Benchmark for Anh-B (Mg14Si5O24)

Density
- calculated, HSE06: 3.43 g/cm³
- lab: 3.435 g/cm³ (anhydrous B, from X-ray cell)

Volume
- calculated, HSE06: 9.735 Å³/atom
- calculated, PET-MAD-S 1.6+D3(BJ) (machine-learned potential): 9.611 Å³/atom
- calculated, rigid-ion Morse (force field): 10.04 Å³/atom
- calculated, r²SCAN: 9.737 Å³/atom
- calculated, PBEsol: 9.807 Å³/atom
- calculated, AM05: 9.968 Å³/atom
- lab: 9.72 Å³/atom (diffraction)